Compound, Space group, System, Theory, Result, measured
hexagonal Ta₄GaC₃, P6₃/mmc, -, r2SCAN meta-GGA, density 13.58 g/cm3; energy relative to the most stable decomposition products -8 meV per atom; cohesion energy 7.85 eV atom⁻¹; electronic DOS g(E_F) 0.30 per eV per atom, -
orthorhombic Hf₃ZnO(150) surface, Cmcm, -, r2SCAN meta-GGA, work function 3.74 eV, -
cubic Cu₇Ga, Fm3̄m, -, r2SCAN meta-GGA, ΔH_f -0.05 eV atom⁻¹, -
triclinic InPO₄·H₂O, P1̄, -, the RPA on the volume (on r2SCAN's orbitals), RPA atomic volume 10.19 Å³ per atom, volume = 10.28 Å³/atom (diffraction)
cubic Co₃Sn₇, Im3̄m, -, "PBEsol+DMFT at 600 K with a fixed double counting, paramagnetic", "band gap of the paramagnetic state from DMFT 0.0 eV; DMFT mass enhancement 1.21; linear specific-heat coefficient γ (DMFT, per f.u.) 13.8 mJ/(mol K²); DMFT instantaneous local magnetic moment 1.378 Bohr magnetons; long-time μ_loc (DMFT) 0.10 Bohr magnetons", -
hexagonal TiNb₄S₈, P6₃/mmc, -, r2SCAN+rVV10, largest site-resolved magnetic moment 0.25 Bohr magnetons; μ_0M_s 0.01 T; magnitude of the spin polarization at the Fermi level 72 %; FM stabilisation energy against the most favourable competing order 6 meV per magnetic atom, -
triclinic As₁₆S₁₇(012) surface, P1, -, r2SCAN+rVV10, surface formation energy 0.12 J m-2, -
orthorhombic Ba₂ZnSe₃, Pnma, -, r2SCAN meta-GGA, ΔH_f -1.88 eV atom⁻¹, -
trigonal Ti₂SnO₆, P3̄1m, -, r2SCAN meta-GGA, net magnetic moment μ 0.00 μB per atom, -
orthorhombic lanthanum ferrite, Pnma, -, r2SCAN+U, ΔH_f -2.85 eV atom⁻¹, formation enthalpy = -1351 kJ/mol (compiled experimental thermochemistry)
YSc5N6, C2/m, -, r2SCAN meta-GGA, incompressibility 203 GPa, -
cubic Rb₂KScF₆, -, -, r2SCAN meta-GGA, net magnetic moment μ 0.00 μB per atom, -
cubic Cs₂KAsF₆, Fm3̄m, -, HSE06 hybrid DFT, calculated minimum direct band gap 6.06 eV, -
Tc2FeB2, P4/mbm, -, r2SCAN meta-GGA, density 8.97 g/cm3; energy relative to the most stable decomposition products 11 meV per atom; cohesion energy 6.24 eV atom⁻¹; electronic DOS g(E_F) 0.57 per eV per atom, -
vacancy-ordered double perovskite cesium tellurium chloride, Fm3̄m, -, r2SCAN+rVV10, average volume per atom 31.0 Å³ per atom, volume = 31.65 Å³/atom (diffraction)
monoclinic BiInSe₃, P2₁/m, -, r2SCAN+rVV10, average volume per atom 27.9 Å³ per atom, -
Ag2HgSiSe4, I-42m, -, HSE06 hybrid DFT, Young's modulus 44.6 GPa; rigidity modulus 16 GPa; incompressibility 51 GPa; A^U 0.60, -
tetragonal In₂SbP(110) surface, I4̄2d, -, r2SCAN+rVV10, VBM depth below vacuum 5.08 eV, -
cubic cesium potassium antimonide(331) surface, -, -, r2SCAN+rVV10, surface formation energy 0.36 J m-2, -
HfWTc2, Fm-3m, -, r2SCAN meta-GGA, rigidity modulus 128 GPa; Young's modulus 331 GPa, -
monoclinic SrSn₃S₄, Pm, -, r2SCAN meta-GGA, calculated band-gap energy 0.98 eV, -
B2 TaW, -, -, r2SCAN meta-GGA, rigidity modulus 71.9 GPa; Young's modulus 197 GPa, -
Cu(H2PO2)2, Pbca, -, HSE06 hybrid DFT, calculated band-gap energy 4.27 eV, -
triclinic Li₂Cr₄Si₄O₁₃, P1̄, -, r2SCAN+U, incompressibility 82 GPa, -
orthorhombic SrLa₃MgAlO₈, Amm2, -, r2SCAN meta-GGA, calculated band-gap energy 3.20 eV, -
orthorhombic gallium ferrite, Pna2₁, -, r2SCAN meta-GGA, density 5.55 g/cm3; energy relative to the most stable decomposition products 17 meV per atom; cohesion energy 5.08 eV atom⁻¹, "density = 5330 kg/m³, or 5.33 g/cm³"
Rb2Pb2O3, I213, (310) surface, r2SCAN meta-GGA, surface formation energy 0.40 J m-2, -
eta-Mn3N2, I4/mmm, -, r2SCAN meta-GGA, average volume per atom 10.6 Å³ per atom, -
tetragonal K₅AgI₄, I4/mmm, -, HSE06 hybrid DFT, calculated minimum direct band gap 2.39 eV, -
ZrRhGa5, P4/mmm, -, r2SCAN meta-GGA, density 7.66 g/cm3; energy relative to the most stable decomposition products -7 meV per atom; cohesion energy 4.17 eV atom⁻¹; electronic DOS g(E_F) 0.31 per eV per atom, -
tetragonal Cu₂FeI₄, I4̄2m, -, HSE06 hybrid DFT, net magnetic moment μ 0.00 μB per atom, -
cubic Cs₂Pb₂O₃, I2₁3, -, HSE06 hybrid DFT, calculated minimum direct band gap 2.46 eV; calculated E_g^SOC 1.83 eV, -